{"compound": "indium orthovanadate (InVO4)", "space_group": "Cmcm", "system": "at 5 GPa", "method": "HSE06 hybrid DFT", "cell volume per atom [Å3/atom]": 12.9, "observed": "InVO4 (Cmcm) at ambient pressure: volume = 13.53 Å³/atom (diffraction)"}
{"compound": "AlO4W", "space_group": "C2/m", "method": "r2SCAN meta-GGA", "cell volume per atom [Å3/atom]": 9.9, "observed": "volume = 9.78 Å³/atom (diffraction)"}
{"compound": "CSr3", "space_group": "Cmme", "method": "CHGNet 0.3.0 (machine-learned potential)", "cell volume per atom [Å3/atom]": 35.8}
{"compound": "In2Se3Zr", "space_group": "P2_1/m", "system": "-2.4% biaxial strain in the (010) plane", "method": "rev-vdW-DF2", "cell volume per atom [Å3/atom]": 26.1}
{"compound": "Sn5S2SeTe2", "space_group": "I4mm", "system": "at 2 GPa", "method": "PET-OMat-S (machine-learned potential)", "cell volume per atom [Å3/atom]": 28.0}
{"compound": "PdRuSi3V", "space_group": "Pmm2", "method": "DFT (PBEsol)", "cell volume per atom [Å3/atom]": 15.2}
{"compound": "Ge3WZr4", "space_group": "I4/mcm", "method": "r2SCAN meta-GGA", "cell volume per atom [Å3/atom]": 18.4}
{"compound": "AgFeO4", "space_group": "I-4", "system": "+1.6% biaxial strain in the (100) plane", "method": "HSE06 hybrid DFT", "cell volume per atom [Å3/atom]": 15.5}